First-principles data

At the DFT-PBEsol level, CsHgBr3 [P63/mmc] shows a volume of 34.6 Å³/atom. Experiment gives CsHgBr3 (P32) a volume of 37.04 Å³/atom (296 K, diffraction).
According to PET-OMat-S (machine-learned potential), a neutral P vacancy defect (VP) in Ga2InP2As [Cm] (30-atom cell, from the pure elements) has a defect formation energy of 2.70 eV.
According to DFT-PBEsol, the (010) surface of Ta3Nb2C5 [Immm] (6.7 Å film) has a work function of 3.55 eV.
According to DFT-PBE, a neutral Ge vacancy in WGe2 [I4/mmm] (27-atom cell, W-rich) has a defect formation energy of 1.33 eV.
At the DFT (r2SCAN) level, a neutral C-on-N antisite defect (CN) in NbWCN [Pmm2] (32-atom cell) shows a density of states within about 0.4 eV of the Fermi level of 0.145 states/eV per atom.
At the DFT (LDA) level, the (11-20) surface of InAlCTe [R3m] (5.8 Å film) shows an ionization energy of 4.71 eV.
According to DFT (LDA), ScTiN2 [Pmmn] has a volume of 9.9 Å³/atom.
At the DFT-PBEsol level, YAl2N3(110) [Cmc2_1] (5.0 Å film) shows a mean distance to the nearest neighbour of 1.902 Å, a distance between the film's outermost nuclei of 3.831 Å and a shortest distance between two atoms of 1.837 Å.
At the MS2 level, Mn2Al5 [P4/mbm] (remark: doubtful: it includes the strain energy of another functional's geometry) shows an energy of formation of -0.20 eV/atom.
According to PBE+D3(BJ), a 2D sheet of Bi2Sb2SeTe5 [C2/m] (1 layer) has a cleavage energy of 0.45 J/m2.
According to PBE+D3(BJ), a 2D sheet of MnBi2Se2Te2 [R3m] (1 layer) has an energy of formation of -0.25 eV/atom.
At the DFT-PBE level, Mn3Ge(0001) [P6_3/mmc] (6.3 Å film) shows a mean distance to the nearest neighbour of 2.509 Å, a distance between the film's outermost nuclei of 4.523 Å and a shortest distance between two atoms of 2.481 Å.
At the DFT-PBEsol level, a 2D sheet of ordered GeTe0.75Se0.25 shows an ionization energy of 4.22 eV.
At the DFT-PBE level, F incorporated on the S sublattice (FS) in rock-salt strontium sulphide [Fm-3m] (1 in 16) shows a lattice constant a of 6.029 Å, a mean distance from the doped site to its 6 nearest neighbours of 3.029 Å and a change in volume per atom of -1.319 %.
According to GFN1-xTB (tight binding), a neutral S vacancy defect (VS) (site 3 of 6) in WMo3S6Se2 [P3m1] (36-atom cell) (remark: doubtful: it relaxed to a cell whose proportions differ from the given one's by over 8%) has a computed widest gap near the Fermi level of 0.361 eV and a computed gap between filled and empty levels of 0.361 eV.
According to PET-MAD-S 1.6 (machine-learned potential), Hf2TiN3(110) [I4/mmm] (6.7 Å film) has a surface energy of 1.47 J/m2.